Computed values

At the HSE03 level, monoclinic Ti$_2$ZrHfSi$_2$ (Cm) shows a calculated E$_g$ of 0.00 eV.
According to HSE06, monoclinic Ta$_2$SrO$_6$ (C2/m) (+3.6% shear strain between [100] and [010]) has a calculated E$_g$ of 5.81 eV. When unstrained Ta2SrO6 (phase not stated) is measured, the band gap is 4.4 eV (powder).
At the PBEsol level, rhombohedral Al$_4$InSb$_3$As$_2$ (R3m) (on the lattice of GaAl4Sb3As2) shows a calculated E$_g$ of 0.56 eV.
According to HISS, MgO2 (Pa-3) (-4.5% biaxial strain in the (001) plane) has a calculated E$_g$ of 8.04 eV. Experimentally, MgO2 (Pa-3) has an optical gap of 4.41 eV (nanostructure, UV-Vis absorption).
According to HISS, rhombohedral Zn$_2$HgCd$_2$S$_5$ (R3m) has a calculated E$_g$ of 2.17 eV.
According to HISS, tetragonal CuLa$_2$LiO$_2$S$_2$ (P$\bar{4}$m2) (+1.6% biaxial strain in the (100) plane, other dimensions held) has a calculated E$_g$ of 3.72 eV.
At the HSE06 level, ScPS2 (Cm) shows a calculated E$_g$ of 1.94 eV.
According to PBEsol, rhombohedral IrCoSi$_4$ (R$\bar{3}$m) has a calculated E$_g$ of 0.00 eV.
At the r2SCAN level, α-Sn (Fd-3m) (+2% biaxial strain in the (111) plane) shows a calculated E$_g$ of 0.00 eV. In the lab, unstrained Sn (Fd-3m) shows a band gap of 0 eV (at an unstated temperature).
At the HSE06 level, orthorhombic Zn$_2$MgSrF$_8$ (Cmmm) shows a calculated E$_g$ of 7.28 eV.
At the v2-sregTM level, trigonal HfBaP$_2$O$_8$ (P$\bar{3}$m1) (+0.75% biaxial strain in the (0001) plane) shows a calculated E$_g$ of 4.57 eV.
At the HSE12 level, tetragonal Ru$_2$NbTi (P4/mmm) shows a calculated E$_g$ of 0.00 eV.
At the r2SCAN+D4 level, monoclinic Bi$_2$S$_2$ICl (Pm) shows a calculated E$_g$ of 1.96 eV.
At the PBEsol level, orthorhombic GaCd$_2$AgSe$_2$S$_2$ (Fmm2) shows a calculated E$_g$ of 0.63 eV.
At the evGW@r2SCAN level, triclinic InPS$_3$Se (P1) shows a calculated E$_g$ of 3.83 eV.
According to HSE06, InAl2P2Sb (Cm) (-1.2% uniaxial strain along [100]) has a calculated E$_g$ of 1.70 eV.
According to SCAN+rVV10, rhombohedral Hg$_7$Se$_4$Te$_3$ (R3m) has a calculated E$_g$ of 0.00 eV.
At the PBEsol level, tetragonal Au$_5$SiP (P4/mmm) shows a calculated E$_g$ of 0.00 eV.
According to HSE06, ordered SnS0.25Se0.25Te0.5 (R3m, no. 160) (with the lattice vectors of Pb4SSeTe2) has a calculated E$_g$ of 0.58 eV.
According to GLLB-SC, fluorite CaF$_2$ has a calculated E$_g$ of 13.00 eV. When CaF2 (Fm-3m) is measured, the band gap is 11.92 eV.
At the PBEsol level, TaNb3As2P2 (Cm) (-1.2% biaxial strain in the (001) plane) shows a calculated E$_g$ of 0.00 eV.
According to rev-vdW-DF2, BaSrCd$_4$N$_4$ (C2/m) has a calculated E$_g$ of 0.00 eV.
At the HSE06 level, Hg3PtSn8 (Pm-3m) shows a calculated E$_g$ of 0.00 eV.
At the SCAN level, In2GaN2As (P3m1) (+4.5% shear strain between [1-100] and [11-20]) shows a calculated E$_g$ of 0.00 eV.
According to PBEsol, rhombohedral CdO (R3m) (-1% uniaxial strain along [0001]) has a calculated E$_g$ of 0.00 eV. In experiments on unstrained CdO (phase not stated), the band gap is 0.84 eV (indirect).
At the r2SCAN+rVV10 level, orthorhombic InAsO$_4$ (Cmcm) shows a calculated E$_g$ of 2.35 eV.
At the HSE06 level, tetragonal CuLa$_2$Ca (P4/mmm) shows a calculated E$_g$ of 0.00 eV.
At the vdW-DF3-opt1 level, cubic AlIrTaLi (F$\bar{4}$3m) (at 4 GPa) shows a calculated E$_g$ of 0.36 eV.
At the MN15-L level, trigonal Zn$_3$Hg$_3$S$_5$Se (P3m1) shows a calculated E$_g$ of 0.99 eV.
At the r2SCAN50 level, orthorhombic Al$_3$GaP$_2$As$_2$ (Pmm2) (at 3 GPa) shows a calculated E$_g$ of 4.10 eV.
According to HSE06, tetragonal Zn$_2$HgMg$_2$Se$_5$ (I$\bar{4}$m2) (at 0.5 GPa) has a calculated E$_g$ of 1.93 eV.
At the r2SCAN level, orthorhombic AlGaB$_2$Sb$_4$ (Pmm2) (+3% biaxial strain in the (001) plane, other dimensions held) (remark: doubtful: the gap is so narrow that the bands may be crossed or inverted) shows a calculated E$_g$ of 0.04 eV.